Computed values

Crystal & Symmetry & System & Functional & Result & experimental value \\
\hline
NiCr2O4 & Fd-3m & - & vdW-DF-cx & cell parameter a 8.224 angstrom & a = 8.318 Å (cubic, X-ray diffraction) \\
MoCdTeO₆ & P4̄2₁m, no. 113 & - & r²SCANh & calculated minimum direct band gap 4.40 eV & band gap 3.59 eV (tetragonal) \\
hexagonal Na₃Sb & P6₃/mmc, no. 194 & structure relaxed with r2SCAN+rVV10 & HSE06 with spin-orbit coupling & calculated VBM–CBM gap 0.84 eV & band gap 1.1 eV (hexagonal, Na3As type, n-type) \\
PdCoO₂ delafossite & - & - & LAK & single-crystal elastic constant C33 519 GPa; single-crystal elastic constant C44 54.1 GPa; single-crystal elastic constant C66 103 GPa & - \\
OsO2 & P42/mnm & - & BEEF-vdW & volume 11.0 A^3/atom & volume 10.75 Å³/atom (diffraction) \\
BaMn2As2 & I4/mmm & - & PBEsol & volume 20.9 A^3/atom & - \\
Tb₂Ba₃P₄S₁₆ & Pbcn, no. 60 & - & revPBE+D3 & ΔHf -1.27 eV per atom & - \\
beta-Ga₂Se₃ & - & - & revPBE+D3 & cell parameter a 6.642 angstrom; cell parameter along the b axis 11.548 angstrom; cell length c 6.626 angstrom; lattice angle β 108.99 deg & a = 6.661, b = 11.652, c = 6.649 Å (X-ray powder diffraction, on the paper's own axes) \\
CuAs2O4 & P42/mbc & - & r²SCAN0 & isotropic shear modulus 20.5 GPa; aggregate Young's modulus 52.3 GPa; ν (polycrystalline) 0.277; single-crystal elastic constant C11 38.9 GPa; single-crystal elastic constant C12 30.4 GPa; single-crystal elastic constant C13 18.8 GPa & - \\
chalcopyrite CdGeAs₂ & - & - & PBEsol, Reuss's bound at 300 K, on the crystal relaxed again in that & bulk modulus K 59 GPa & bulk modulus 69.7 GPa \\
Bi₄O₉B₂ & P2₁/c, no. 14 & - & HSE06+D3 & total (electronic + ionic) dielectric constant 40.0 & - \\
Al₂Mn₃Si₃O₁₂ & Ia3̄d, no. 230 & - & r²SCAN+rVV10 & cell parameter a 11.580 angstrom & a = 11.61 Å (spessartine (garnet), 298 K) \\